At the DFT-HSE06 level, ordered CaHg0.5Zn0.5S2 in No. 160 shows a calculated band gap E_g of 1.94 eV.
At the PBEsol+D3(BJ) level, B5N4P in No. 82 shows a calculated band gap E_g of 2.99 eV.
According to GW (G₀W₀@PBEsol), In4BiSb3S4 in No. 1 has a calculated band gap E_g of 1.37 eV.
At the DFT-PBEsol level, BaCdAl in No. 139 shows a calculated band gap E_g of 0.00 eV.
At the DFT-r2SCAN level, V3Pb in No. 63 (lattice parameters set to Ti3Pb values) shows a calculated band gap E_g of 0.00 eV. Experimentally, unstrained V3Pb (A15, Pm-3n) has a band gap of 0 eV (a metal, no gap).
At the DFT-HSE06 level, ordered In0.2Ga0.8N in No. 119 shows a calculated band gap E_g of 2.17 eV. Measurements on In0.2Ga0.8N (alloy, P63mc) find a band gap of 2.66 eV (film, 45 nm, band-edge photoluminescence peak).
According to DFT-HSE06, GaAl2AsBi2 in No. 156 has a calculated band gap E_g of 0.00 eV.
According to SCAN, YPd2Cd in No. 194 (at 9 gigapascals) has a calculated band gap E_g of 0.00 eV.